First-principles data

formula	symmetry	case	experiment	method	remark	result
RuPt2Li	P4/mmm, No. 123	-	-	DFT (PBEsol)	-	resistivity at 300 K 12.4 μΩ cm
Sr4MgCdP2As2	Pm, No. 6	-	-	DFT-LDA	-	hole mass (harmonic mean over directions) 0.274 m_e
indium antimonide	-	ε_biax = +3% in the (001) plane, all other strains zero	unstrained InSb (zinc blende, F-43m): band gap 0.24 eV	HSE06 hybrid DFT	-	calculated band gap 0.00 eV
Ta6MoW3	Amm2, No. 38	-	-	LDA (VWN)	-	density of states within about 0.2 eV of the Fermi level 0.839 states/eV per atom
PbHg3S2Te2	R3m, No. 160	-	-	r2SCAN meta-GGA	doubtful: differences from other cells or methods may come from unequal k-meshes, smearings or other settings; without LO-TO splitting	highest zone-center phonon frequency 226 cm⁻¹
Na4In2PSb	Amm2	-	-	PET-OMat-S (machine-learned potential)	without LO-TO splitting	highest zone-center phonon frequency 208 cm⁻¹
LuH2I	R-3m	-	-	MACE-MPA-0+D3(BJ) (machine-learned potential)	-	formation energy -1.13 eV per atom
LaLuCo2Si2	Imma, No. 74	uniaxially strained by -1.2% along [100]	-	PET-OMat-S (machine-learned potential)	doubtful: it relaxed to a cell whose proportions differ from the given one's by over 8%; without LO-TO splitting	highest zone-center phonon frequency 367 cm⁻¹
dolomite-type BaB2TiO6	-	-	volume 11.92 Å³/atom (diffraction)	r2SCAN meta-GGA	-	volume 12.0 Å³ per atom
Lu2Ni2GeSi	P-6m2, No. 187	-	-	SG4	-	density of states within about 0.2 eV of the Fermi level 0.539 states/eV per atom
NaRb2N	C2, No. 5	-	-	MACE-MPA-0 (machine-learned potential)	doubtful; without LO-TO splitting	highest zone-center phonon frequency 426 cm⁻¹
IrIn6	P4/mmm, No. 123	at a pressure of 3 GPa	-	MACE-MPA-0 (machine-learned potential)	without LO-TO splitting	highest zone-center phonon frequency 162 cm⁻¹